Computed values

- MgZn3Cd2O6 [Cm, #8]: HSE06 calculated band gap 2.09 eV
- gamma-TiAl, (101) slab, 6.9 Å thin film: LDA density of states within about 0.2 eV of the Fermi level 1.279 states/eV per atom
- ordered W0.5Mo0.5Se1.5Te0.5 [C2/m, #12]: rev-vdW-DF2 formation energy -0.49 eV/atom
- TaMo4 [R-3m, #166], (0001) slab, 13.7 Å thin film: SCAN (remark: doubtful: it includes the strain energy of another functional's geometry) surface energy 3.04 J/m2
- diamond cubic Si [Fd-3m]: r2SCAN shear modulus (Hill average) 68.21 GPa, Young's modulus (Hill average) 165.6 GPa, elastic constant C11 167.0 GPa, elastic constant C12 61.14 GPa, elastic constant C44 80.82 GPa, Poisson's ratio (Hill average) 0.214; vs experimental value: shear modulus = 67 GPa (polycrystal, 298 K), Young's modulus = 163 GPa (single crystal, listed for {111} crack plane), C11 = 165.7 GPa (cubic, single crystal), C12 = 64 GPa (single crystal, 300 K), C44 = 80 GPa (cubic), Poisson's ratio = 0.279
- YGaAl2N4 [C2/m, #12], (010) slab, 6.1 Å thin film: HSE06 calculated band gap 2.09 eV
- cubic LiI: r2SCAN volume 26.9 Å³/atom; vs experimental value: volume = 27.00 Å³/atom (diffraction)
- Cu2ScInW4O16 [C2, #5]: r2SCAN (remark: doubtful) mean electron effective mass 2.88 m_e